Calculated properties

NbScSr₂O₆ (R3̄) / DFT-PBEsol / lowest optical phonon at the zone centre (negative if imaginary) -39.61 cm⁻¹ / mean electronic relative permittivity 4.975 / long-wavelength refractive index (mean over directions) 2.231 / birefringence (extraordinary less ordinary index) -0.021
HgNa₂Cs₂Sb₂ (R3̄m) / r²SCAN+D3(BJ) (remark: doubtful) / hole mass (harmonic mean over directions) 0.870 m_e
ZrGeSb (P4/nmm), +2% uniaxial strain along [001], other dimensions held / SevenNet-l3i5 (machine-learned potential) (remark: without LO-TO splitting) / highest zone-center phonon 164 cm-1
NbW (Pm-3m) / DFT-r2SCAN / formation energy 0.0 eV/atom
SrNb2Ir2 (I4/mmm) / r²SCAN+SOC / density of states within about 0.2 eV of the Fermi level 0.495 states/eV per atom
Sn4AsI5 (C2/m) / DFT-r2SCAN / lowest optical phonon at the zone centre (negative if imaginary) -45.40 cm⁻¹
Ag₂B₂TeS₂Se (C2), +3.6% biaxial strain in the (001) plane, other dimensions held / GLLB-SC / calculated smallest direct gap 2.235 eV
Tl₂PdBr₆ (Fm3̄m) / DFT-r2SCAN / birefringence (extraordinary less ordinary index) 0.000
GaAl₂InAsSb₃ (Pm) / DFT (LDA) (remark: doubtful: it includes the strain energy of another functional's geometry) / formation energy -0.2 eV/atom
AuY₂LiO₂Te₂ (P4̄m2) / PET-OMat-S (machine-learned potential) (remark: without LO-TO splitting) / highest zone-center phonon 460 cm-1
SrCu2O3 (Pmmn), -1.5% uniaxial strain along [001] / DFT-r2SCAN / density of states within about 0.4 eV of the Fermi level 0.297 states/eV per atom / energy relative to the unstrained cell 0.988 meV/atom / uniaxial stress, positive in tension -1.577 GPa
Pd₇Fe (Fm3̄m) / PBEsol+SOC / magnetic moment 0.7 μB/atom
HfCuP (P-6m2) / DFT-r2SCAN / elastic constant C33 241.7 GPa / elastic constant C44 111.0 GPa / Poisson's ratio (Hill average) 0.280 / longitudinal speed of sound in a polycrystal 5.349 km/s / transverse speed of sound in a polycrystal 2.955 km/s / elastic Debye temperature 400.6 K
CuZrGe (P4/nmm) / DFT-PBEsol / volume 16 Å³/atom
wurtzite boron nitride, +1.2% uniaxial strain along [1-100] / DFT-r2SCAN / calculated smallest direct gap 8.761 eV [observed: BN (hexagonal (layered), P63/mmc): smallest direct gap = 6.42 eV (film, 300 K, photocurrent excitation spectroscopy)]
Li₄HF₃ (Pm3̄m), +0.75% shear strain between [110] and [001] / DFT-PBEsol / calculated smallest direct gap 6.834 eV